DFT results

Within vdW-DF-cx, SrPt$_3$ (#166) is found to have a mean density of states in a window of roughly ±0.4 eV centred on E$_F$ of 0.594 states/eV per atom. Rb5CuBi2 (R-3m) was studied in PET-OMat-S+D3(BJ) (machine-learned potential), where its stiffness matrix element C44 equals 2.46 GPa, its highest Gamma-point phonon wavenumber of the calculated cell equals 202.3 1/cm, its polycrystalline Poisson's ratio ν (Hill average) equals 0.329, its polycrystalline longitudinal sound velocity equals 2.123 km/s, its S-wave velocity of the polycrystalline material equals 1.072 km/s and its Debye temperature Θ$_D$ from the average sound velocity equals 104.0 K. The (100) surface of Nb2Al3 (C2/m) (3.5 Å film) was studied in r²SCAN, where its mean density of states in a window of roughly ±0.2 eV centred on E$_F$ equals 0.668 states/eV per atom. Within r2SCAN+D3(BJ)-ATM, K$_2$CdGeO$_4$ (#82) (remark: doubtful) is found to have a harmonic average of the effective mass of holes over crystal directions of 4.868 m_0. Within rev-vdW-DF2, ordered Mo$_{0.75}$W$_{0.25}$Te$_2$ (#6) (remark: doubtful: it includes the strain energy of another functional's geometry) is found to have an E$_{mix}$ (ref. MoTe$_2$ and WTe$_2$, both P21/m) of 0.171 meV atom⁻¹. Within r²SCAN, silver substituting for cadmium in CdSnPSb (#9) (10% Ag doping) is found to have an a-axis lattice constant of 8.836 Å, a length of lattice vector b of 8.831 Å, a cell parameter along the c axis of 7.425 Å, an average distance from the dopant site to its 4 nearest neighbors of 2.617 Å and an atomic volume change ΔΩ/Ω$_0$ of -0.698 %. Within r2SCAN+rVV10, cobalt substituting for iron in FeSb$_4$ (#5) (site fraction 1/6) is found to have a ΔE$_{sub}$ of -0.34 eV. Within OFR2, Fe5Ga (Cmmm) (remark: doubtful: it includes the strain energy of another functional's geometry) is found to have a ΔE$_f$ of -0.05 eV per atom. Within MS-PBEl, Sr3Co2RhIr3Ge6 (F222) (remark: doubtful: it includes the strain energy of another functional's geometry) is found to have an E$_{mix}$ (ref. SrRhIrGe$_2$ and SrCoIrGe$_2$, both I-4m2) of -1.639 meV atom⁻¹. Within OFR2, a neutral germanium antisite on the palladium site in SrPdRhGe$_2$ (#119) (supercell of 25 atoms) is found to have a mean density of states in a window of roughly ±0.4 eV centred on E$_F$ of 0.533 states/eV per atom. Within PBEsol, chromium substituting for molybdenum in MoSiC$_2$ (#115) (25% Cr doping) is found to have an a-axis lattice constant of 3.116 Å, a cell parameter along the c axis of 4.713 Å, an average distance from the dopant site to its 4 nearest neighbors of 1.992 Å and an atomic volume change ΔΩ/Ω$_0$ of -1.578 %. IrNi$_2$Sb$_6$(11-20) surface (#162) (13.3 Å thick film) was studied in PBEsol, where its mean density of states in a window of roughly ±0.2 eV centred on E$_F$ equals 0.461 states/eV per atom. Within HSE06, BaGa$_2$Si$_2$(110) surface (#63) (11.9 Å thick film) is found to have a work function φ of 3.00 eV. Within PBEsol, Mg2CdZnSe4 (I-42m) is found to have a harmonic average of the effective mass of holes over crystal directions of 0.334 m_0, a modulus of rigidity (Hill average) of 17.50 GPa, a polycrystalline Young's modulus (Hill) of 47.24 GPa, a stiffness matrix element C11 of 66.75 GPa and a stiffness matrix element C12 of 46.16 GPa. Within PBEsol, FrAsH(010) surface (#12) (5.7 Å thick film) is found to have an E$_{vac}$ − E$_{CBM}$ of 1.12 eV. Within HSE06, UBN(100) surface (#63) (3.5 Å thick film) is found to have a work function φ of 3.19 eV. Within PET-OMAD-S (machine-learned potential), a neutral Pb-on-Se antisite (site 1 of 4) in Pb6SnSe7 (C2/m) (42-atom cell, from the pure elements) is found to have an E$_{form}$ of 2.26 eV. Within r²SCAN, BeHg3S4 (I-42m) is found to have an average electron effective mass of 0.11 m_0. A neutral tantalum vacancy in tantalum carbide (TaC) (#139) (-1.6% biaxial strain in the (001) plane, 32-atom supercell) was studied in PBEsol, where its average nearest-neighbor outward relaxation at the defect site equals 0.003 Å and its maximum host-atom displacement equals 0.061 Å. Within HSE06, a neutral cobalt antisite on the gold site in Sr$_2$CoAuN (#123) (supercell of 30 atoms) (remark: doubtful) is found to have a net μ$_{spin}$ per cell of 1.758 μ_B and a largest local spin magnetic moment μ$_{spin}$ of 1.927 μ_B. Within LDA, Cr$_3$B$_2$(101) surface (#127) (5.1 Å thick film) is found to have a total magnetic moment per atom of 0.06 μ_B/atom. BaGaGeH(11-20) surface (#156) (8.6 Å thick film) was studied in PBEsol, where its surface energy γ equals 0.78 J/m2. In the lab, NaSe (P63/mmc) shows a = 4.685, c = 10.53 Å (X-ray rotation and powder photographs) and a density of 3.35 g/cm³ (Li2O2 type). Within PBEsol, sodium diselenide (NaSe) (#194) is found to have an a-axis lattice constant of 4.653 Å, a cell parameter along the c axis of 10.52 Å, a theoretical density of 3.435 g cm⁻³, an average nearest-neighbor distance of 2.724 Å and a mean nearest-neighbor distance d$_{NN}$(Se) of 2.456 Å. Measurements on ZrSe2 (P-3m1) find an electron affinity of 5.02 eV ((001) face, photoemission threshold minus known band gap). A 2D form of zirconium diselenide (ZrSe$_2$) (#186) (number of layers: 2) was studied in r2SCAN+rVV10 (remark: doubtful), where its E$_{vac}$ − E$_{CBM}$ equals 5.23 eV.